Computed values

We ran r2SCAN on Li5OCl3 in P4/nmm (no spin) and found that its E_f is -2.03 eV/atom.
When MgFe2O4 in Imma is calculated with r2SCAN, the E_f is -2.08 eV/atom. When MgFe2O4 (alloy, Fd-3m) is measured, the formation enthalpy is -1441 kJ/mol (298.15 K, assessed experimental thermochemistry).
We ran r2SCAN on Ta3Re2GeSi2 in Cmcm and found that its E_f is -0.28 eV/atom.
We ran PBE on TbRh2Si2 in I4/mmm and found that its E_f is -1.12 eV/atom.
We ran PBE on MnAlSi in F222 and found that its E_f is -0.33 eV/atom.
We ran r2SCAN+rVV10 on TbHTe in P-6m2 and found that its E_f is -1.40 eV/atom.
When LiHfPtZn in F-43m is calculated with r2SCAN, the E_f is -0.65 eV/atom.
We ran r2SCAN+U on Sr4VSb3O14 in Pmc2_1 and found that its E_f is -2.51 eV/atom.
We ran r2SCAN on LuAuO2 in R-3m and found that its E_f is -2.42 eV/atom.
When Zn2(PO4)(OH) in P-1 is calculated with r2SCAN+D4, the E_f is -1.95 eV/atom.
When Pb3C12ClF5 in P1 is calculated with r2SCAN, the E_f is -1.00 eV/atom.
When CaNi2Ge2 in I4/mmm is calculated with r2SCAN+rVV10, the E_f is -0.57 eV/atom.